Computed values

formula	space group	system	measured	method	remark	result
KLaTiO4	P4/nmm	-	band gap 4.09 eV (powder)	HSE06	-	theoretical smallest direct gap 4.27 eV
orthorhombic SrPdIn<sub>2</sub>	Cmcm, No. 63	-	-	r2SCAN	-	average volume per atom 24.7 Å3/atom
orthorhombic Cu<sub>2</sub>SnSe<sub>2</sub>S	Cmc2<sub>1</sub>, No. 36	-	-	r²SCAN+rVV10	-	energy cost of the most favourable interchange of two atoms of different species 1.09 eV
brookite TiO2	Pbca	Y on Ti's site	-	the study of a defect (r²SCAN, against HSE06's band edges)	-	defect formation energy E<sub>f</sub> (E<sub>F</sub> at midgap, most favorable chemical potentials) 1.57 eV; E<sub>form</sub> (lowest-energy defect site, midgap E<sub>F</sub>, growth conditions favouring the defect) 1.57 eV
hexagonal calcium monophosphide (CaP)	P-62m, No. 189	-	-	r2SCAN	-	calculated density 2.45 g/cm3; signed distance to the hull of all other phases (positive above) -35 meV per atom; cohesive energy 4.03 eV atom⁻¹
rhombohedral FeCo<sub>3</sub>Ni<sub>3</sub>	R3m, No. 160	-	-	r2SCAN	-	calculated density 8.95 g/cm3; signed distance to the hull of all other phases (positive above) 89 meV per atom; density of states at the Fermi level 0.90 per eV per atom
triclinic Gd<sub>8</sub>Lu<sub>7</sub>IrO<sub>24</sub>	P-1, No. 2	-	-	r2SCAN	the magnetic order is undecided	maximum magnetic moment on an individual atom 6.85 Bohr magnetons; magnetic polarization J 0.00 T; lowest energy among non-FM spin configurations, referenced to FM -1 meV per magnetic atom
BaSn3O4	P-62c	interstitial Ag	-	r²SCAN, against HSE06's band edges	-	donor energy level below the bottom of the conduction band 0.79 eV; acceptor level above the VBM 2.10 eV; ionization energy of the deepest defect level, measured from the nearer band edge 0.79 eV
alpha-LiFeO2-type lithium indate	-	-	-	HSE06	-	formation enthalpy -1.77 eV atom⁻¹
tetragonal Ga<sub>4</sub>GeAs<sub>2</sub>Te	I-42m, No. 121	-	-	the study of doping limits (r²SCAN+rVV10, against HSE06's band edges)	-	depth of the n-type pinning level below the bottom of the conduction band 0.51 eV; E<sub>F</sub> − E<sub>V</sub> at the p-type doping limit 0.11 eV
Ra5Nb4O15	P-3m1	-	-	HSE06	-	theoretical smallest direct gap 4.17 eV
triclinic TlBa<sub>16</sub>Al<sub>31</sub>O<sub>64</sub>	P1, No. 1	-	-	HSE06	-	theoretical bandgap 4.67 eV
rhombohedral Y<sub>2</sub>Al<sub>3</sub>Si (02-21)	R-3m, No. 166	-	-	r2SCAN	-	specific surface energy 1.32 J m⁻²
ZnMnO3	R3c	-	-	r2SCAN	-	formation enthalpy -1.81 eV atom⁻¹
Ba24Zr5ReO36	P-3	-	-	r2SCAN	-	formation enthalpy -3.01 eV atom⁻¹
hexagonal AcIr<sub>3</sub>Ga<sub>2</sub>	P6/mmm, No. 191	-	-	r2SCAN	-	shear modulus of elasticity 88 GPa; E 227 GPa
monoclinic Co<sub>16</sub>Ru<sub>47</sub>Ge	Cm, No. 8	-	-	r2SCAN	the magnetic order is undecided	net magnetic moment μ 0.00 μ_B/atom
tetragonal Y<sub>4</sub>HfN<sub>4</sub>	I4/m, No. 87	-	-	r2SCAN	-	equilibrium crystal shape (ECS) elongation 1; equilibrium morphology flatness 1.17; area fraction of the dominant facet family in the Wulff shape 51 %; weighted surface energy of the Wulff shape 1.26 J m⁻²; nanoparticle formation energy (size 5 nm) -1.513 eV atom⁻¹; sphericity (Wulff construction) 0.88
monoclinic AgAlTeS	Cc, No. 9	-	-	r²SCAN+rVV10, without spin-orbit coupling, at 300 K	-	electron density-of-states effective mass 0.18 mₑ; hole DOS mass 0.85 mₑ
triclinic ordered GeSe<sub>0.25</sub>S<sub>0.75</sub>	P-1, No. 2	phosphorus dopant on a sulfur site (P<sub>S</sub>)	-	a hydrogen-like model (on r²SCAN+rVV10's band mass)	a hydrogen-like estimate	acceptor level above the VBM 0.04 eV; ionization energy of the deepest defect level, measured from the nearer band edge 0.04 eV
orthorhombic Ti<sub>3</sub>Cu<sub>4</sub>Al<sub>2</sub>	Cmcm, No. 63	-	-	r2SCAN	-	K<sub>0</sub> 138 GPa
Pb7Sn8NbTe16	Cm	(11-1) surface	-	r2SCAN	-	specific surface energy 0.27 J m⁻²
cubic ordered Ga<sub>0.875</sub>Al<sub>0.125</sub>P	F-43m, No. 216	-	-	r²SCAN+rVV10	-	calculated density 3.93 g/cm3; signed distance to the hull of all other phases (positive above) 2 meV per atom; cohesive energy 3.88 eV atom⁻¹
tetragonal BaSr<sub>3</sub>Ti<sub>4</sub>O<sub>12</sub>	P4/mmm, No. 123	-	-	r2SCAN	-	E<sub>f</sub>(V_O) at the surface 4.79 eV